First-principles data

Within revPBE+D3(BJ), ordered In0.5Ga0.5P (P-4m2, No. 115) is found to have an effective mass of electrons of 0.07 m_e. In experiments on In0.5Ga0.5P (alloy, F-43m), the electron mass is 0.092 m_e (film, optically detected cyclotron resonance).

Within GGA-PBEsol, YScAl2O6 (P2_1/c, No. 14) is found to have an effective mass of electrons of 0.47 m_e.

Rb2N2O3S3 (Pm, No. 6) was studied in GGA-PBEsol (remark: doubtful), where its effective mass of electrons equals 1.23 m_e.

ZrSiC2 (P6_3mc, No. 186) (ε_biax = +2.4% in the (0001) plane) was studied in GGA-PBE, where its effective mass of electrons equals 0.53 m_e.

Within r²SCAN, a two-dimensional (2D) nanosheet of Hf3S4Se2 (strained -1.5% along both in-plane axes) (remark: doubtful) is found to have an effective mass of electrons of 0.40 m_e.

cubic perovskite SrHfS3 was studied in LAK, where its effective mass of electrons equals 0.29 m_e.

Within GGA-PBEsol, ZnCd2WN4 (Pc, No. 7) is found to have an effective mass of electrons of 0.74 m_e.

ordered CaHf0.5Zr0.5O3 (P4/mmm, No. 123) (at the lattice parameters of Sr2HfZrO6) was studied in GGA-PBEsol, where its effective mass of electrons equals 0.51 m_e.